DFT results

crystal	symmetry	theory	remark	V/N [A^3/atom]	lab value
daubréelite (FeCr2S4)	-	vdW-DF-cx	-	16.7	volume = 17.85 Å³/atom (diffraction)
VOCl	Pmmn	B3LYP	it relaxed far from the starting structure	26.3	volume = 16.44 Å³/atom (diffraction)
α-Bi2Mo3O12	-	r²SCAN0	-	14.0	volume = 13.99 Å³/atom (diffraction)
Pb2NbO2(SeO3)2Cl	P21	optB88-vdW	-	16.6	volume = 16.40 Å³/atom (293 K, diffraction)
rock-salt LaSb	-	DFT-PBE	-	35.1	volume = 34.35 Å³/atom (diffraction)
KB6 (potassium boride)	Pm-3m	BEEF-vdW	-	10.8	-
C15 LuFe2	-	HSE06+D3	-	16.3	-
LaCuOS	P4/nmm	DFT-r2SCAN	-	16.9	volume = 17.00 Å³/atom (diffraction)
CsCl-type LuPd	Pm-3m	r²SCANh	-	20.0	volume = 19.91 Å³/atom (diffraction)
IrGe (iridium germanide)	Pnma	DFT-r2SCAN	-	15.6	volume = 15.37 Å³/atom (diffraction)
KSbSe2	P-1	DFT-PBE	-	34.6	volume = 30.48 Å³/atom (diffraction)
orthorhombic SiP	-	PBE+D3	-	19.6	volume = 20.64 Å³/atom (293 K, diffraction)
rock-salt NdN	-	r²SCAN+rVV10	-	17.0	volume = 16.87 Å³/atom (diffraction)
B33 HfPt	Cmcm	r²SCAN0	-	18.5	HfPt (Pm-3m): volume = 16.85 Å³/atom (diffraction)
RbClO3	R3m	RPBE	it relaxed far from the starting structure	23.5	volume = 17.51 Å³/atom (diffraction)
tetragonal KO2	I4/mmm	PET-OMATPES (a learned potential that was trained on r²SCAN), at its own relaxed structure and not DFT's	-	16.7	volume = 18.16 Å³/atom (diffraction)
chalcopyrite ZnSnAs2	-	r²SCAN0	-	25.0	volume = 25.04 Å³/atom (diffraction)
OsO2 (osmium oxide)	P42/mnm	HSEsol	-	10.5	volume = 10.75 Å³/atom (diffraction)
CaB4O7	P21/c	optB86b-vdW	-	9.9	-
L12 ZrRh3	Pm-3m	BEEF-vdW	-	15.7	volume = 15.06 Å³/atom (diffraction)
C14 TiCr2	P63/mmc	B3LYP	-	13.6	volume = 14.05 Å³/atom (diffraction)
La2S3	Pnma	PBE+D3	-	24.3	volume = 25.78 Å³/atom (diffraction)
CsCl-type CoAl	-	HSEsol	-	11.4	-
kyawthuite (BiSbO4)	C2/c	MS2	-	13.1	volume = 12.86 Å³/atom (293 K, diffraction)